With r2SCAN+rVV10, we obtain for AgTcCl$_6$ (C2) an average volume per atom of 22.4 Å^3/atom. When Nb5Ga13 (Cmmm) is measured, the volume is 15.99 Å³/atom (diffraction). Calculations on Nb5Ga13 (Cmmm) with DFT-PBE yield an average volume per atom of 16.3 Å^3/atom. Calculations on Li$_2$BeO$_2$ (P3$_2$21) with DFT-r2SCAN yield an average volume per atom of 7.6 Å^3/atom. Calculations on Mg$_3$TeSe$_2$ (P3m1) with HSEsol yield an average volume per atom of 28.1 Å^3/atom. As measured, Cs3GaF6 (Fm-3m) has a volume of 21.08 Å³/atom (diffraction). Calculations on Cs$_3$GaF$_6$ (C2/m) with r2SCAN+rVV10 yield an average volume per atom of 20.2 Å^3/atom. In the lab, SrAu2 (Imma) shows a volume of 24.15 Å³/atom (diffraction). Calculations on SrAu$_2$ (P6/mmm) with DFT-r2SCAN yield an average volume per atom of 25.4 Å^3/atom. Calculations on Eu$_2$H$_3$Br (P-3m1) with DFT-r2SCAN yield an average volume per atom of 16.8 Å^3/atom. With DFT-r2SCAN, we obtain for Na$_2$ICl$_3$ (R-3m) an average volume per atom of 28.0 Å^3/atom. Calculations on MgTi10H8 (R-3m) with DFT-PBE yield an average volume per atom of 10.7 Å^3/atom. In experiments on KCrF3 (I4/mcm), the volume is 14.69 Å³/atom (diffraction). With r2SCAN+U, we obtain for potassium trifluorochromate(II) (P3$_1$21) an average volume per atom of 14.6 Å^3/atom. With DFT-r2SCAN, we obtain for Bi$_2$Si$_2$O$_7$ (P2$_1$/c) an average volume per atom of 13.9 Å^3/atom. With DFT-r2SCAN, we obtain for Zr$_3$TiOs$_3$Si$_2$ (P-62m) an average volume per atom of 16.6 Å^3/atom. With DFT-r2SCAN, we obtain for AgFe$_3$Se$_5$ (P1) an average volume per atom of 24.1 Å^3/atom. With DFT-r2SCAN, we obtain for CoNiSi (Pnma) an average volume per atom of 10.6 Å^3/atom. Calculations on Ca$_3$FeO$_4$ (R-3m) with DFT-HSE06 yield an average volume per atom of 12.7 Å^3/atom. Calculations on LiVO(PO4) (Pnma) with DFT-r2SCAN yield an average volume per atom of 10.5 Å^3/atom.